First-principles data

Calculations on TiTaGe2Si2 (F222) with AM05 yield a volume per atom of 14.8 A^3/atom.
Calculations on Na2H8AsPO10 (Pm) (at 3 GPa) with LAK (remark: doubtful: the cell isn't fully relaxed) yield a volume per atom of 9.1 A^3/atom.
With GGA-PBE, we obtain for HCdOBr (P6_3mc) a volume per atom of 17.5 A^3/atom.
Calculations on Ta2O5 (Cmmm) (biaxially strained by -0.5% in the (001) plane) with PET-OMat-S+D3(BJ) (machine-learned potential) yield a volume per atom of 13.9 A^3/atom. As measured, unstrained Ta2O5 (Pmmm) has a volume of 12.73 Å³/atom (diffraction).
With rigid-ion Morse (force field), we obtain for BaSrTi2O6 (Imm2) (remark: doubtful) a volume per atom of 12.5 A^3/atom.
With GGA-PBEsol, we obtain for TaNbIr2 (P4/mmm) (-0.8% biaxial strain in the (001) plane) a volume per atom of 15.5 A^3/atom.
Calculations on B2 NiAl (Pm-3m) with AM05 yield a volume per atom of 11.7 A^3/atom. Experimentally, it has a volume of 11.96 Å³/atom (diffraction).
With PET-MAD-S 1.6 (machine-learned potential), we obtain for PdNiGe2 (Pmn21) (+1% uniaxial strain along [100]) a volume per atom of 14.8 A^3/atom.
Calculations on SnGe2SiO8 (Imm2) (at 4 GPa) with r²SCAN yield a volume per atom of 9.5 A^3/atom.
Calculations on Ru3Ni (P-6m2) (+3% biaxial strain in the (0001) plane) with r²SCAN yield a volume per atom of 13.4 A^3/atom.
With SevenNet-0 (machine-learned potential), we obtain for Ag2Li2OI2 (I4/mmm) a volume per atom of 22.4 A^3/atom.
Calculations on ordered Ga0.75Al0.25As (Cm) with DFT-LDA yield a volume per atom of 22.1 A^3/atom.
With GGA-PBEsol, we obtain for TiTaNb2Ru4 (Amm2) a volume per atom of 15.1 A^3/atom.
Calculations on Ag with GGA-PBE yield a volume per atom of 18.0 A^3/atom. When it is measured, the volume is 17.06 Å³/atom (diffraction).
Calculations on SnGe6SeTe6 (Cm) (uniaxial strain ∥ [100]: +1.5%) with PET-OMat-S (machine-learned potential) yield a volume per atom of 28.8 A^3/atom.
Calculations on SnGe5Se2Te4 (Cm) with GGA-PBE yield a volume per atom of 27.4 A^3/atom.
With PBE+D4, we obtain for GaAlAsSb (P3m1) (biaxially strained by +1% in the (0001) plane) a volume per atom of 26.0 A^3/atom.
With SevenNet-l3i5+D3(BJ) (machine-learned potential), we obtain for SbIn3O6 (R3) a volume per atom of 13.5 A^3/atom.
With PBEsol+D3, we obtain for Cu2Se (Pn-3m) (at 4.5 GPa) a volume per atom of 21.2 A^3/atom. As measured, Cu2Se (F-43m) at ambient pressure has a volume of 16.60 Å³/atom (diffraction).
With GGA-PBEsol, we obtain for Pd3PtAl3Ge (R3) (biaxially strained by -0.8% in the (0001) plane) a volume per atom of 14.3 A^3/atom.
Calculations on SrMg2Bi2 (P-3m1) with GGA-PBE yield a volume per atom of 32.7 A^3/atom.
Calculations on ZrTi3O8 (C222) with GGA-PBEsol yield a volume per atom of 12.1 A^3/atom.
With DFT-LDA, we obtain for CdSbSnI (Pmmn) a volume per atom of 29.1 A^3/atom.
Calculations on LaOs3Si2 (P6/mmm) with GGA-PBE yield a volume per atom of 17.1 A^3/atom.